When Ag2ZrCl6 in R-3 (ε_biax = -1% in the (0001) plane) is calculated with r²SCAN+rVV10, the energy relative to the unstrained cell is 0.623 meV/atom and the mean in-plane stress, positive in tension is -0.410 GPa.

We ran AM05 on cesium lithium sulfate (CsLiSO4) in F-43m (same cell size and shape as CsLiSeO4) and found that its computed band gap is 5.02 eV.

We ran PBEsol on Ni5Ag in P4/mmm and found that its bulk modulus is 198 GPa.

When GaAlBP3 in Imm2 is calculated with PET-MAD-S 1.6 (machine-learned potential), the energy of formation is -0.37 eV/atom.

We ran PBEsol on HfNb3Zn4 in I4/mmm (remark: without LO-TO splitting) and found that its top optical phonon is 251 cm-1.

When Cs2Be2BrCl5 in Cm is calculated with r2SCAN, the static permittivity is 5.3.

We ran PBEsol on Ba2AlNbO6 in P4/mmm (remark: doubtful) and found that its mean electron mass is 0.41 m_e.

We ran r²SCAN+D3(BJ) on mercurous fluoride (HgF) in I4/mmm (under 8 GPa) and found that its volume is 15.8 Å³/atom. When HgF (I4/mmm) at ambient pressure is measured, the volume is 18.25 Å³/atom (diffraction).

We ran TASK on Zr2N2Se in P-3m1 and found that its computed band gap is 1.05 eV.

We ran HSE06 on CsLiSnBr2Cl4 in C2 and found that its computed band gap is 3.86 eV.

We ran PBEsol on Hf2Ti2O in P4/mmm ([110] axis strained uniaxially by -1%) (remark: without LO-TO splitting) and found that its top optical phonon is 509 cm-1.

We ran PBEsol on Sc2CuSi2 in P4/mbm (same cell size and shape as Sc2AgSi2) and found that its resistivity from phonons at 300 K (in the basal plane) is 38.70 μΩ cm, its resistivity from phonons at 300 K (along c) is 42.05 μΩ cm, its electron-phonon coupling constant λ is 0.442 and its electrons' mean free path at 300 K is 4.272 nm.

When Ti2Al in I4/mmm is calculated with r2SCAN, the lattice constant a is 3.175 Å, the lattice constant c is 9.869 Å, the density is 4.098 g/cm³ and the mean distance to the nearest neighbour is 2.783 Å.

When InGaAlSb3 in Cc is calculated with PET-MAD-S 1.6 (machine-learned potential), the lowest optical phonon at the zone centre (negative if imaginary) is 39.42 cm⁻¹.

We ran PET-OMAD-S (machine-learned potential) on Tl3SbSe3 in R3m (remark: without LO-TO splitting) and found that its top optical phonon is 190 cm-1.

We ran PBEsol on K2NiF4-type barium orthostannate and found that its lowest optical phonon at the zone centre (negative if imaginary) is 86.73 cm⁻¹.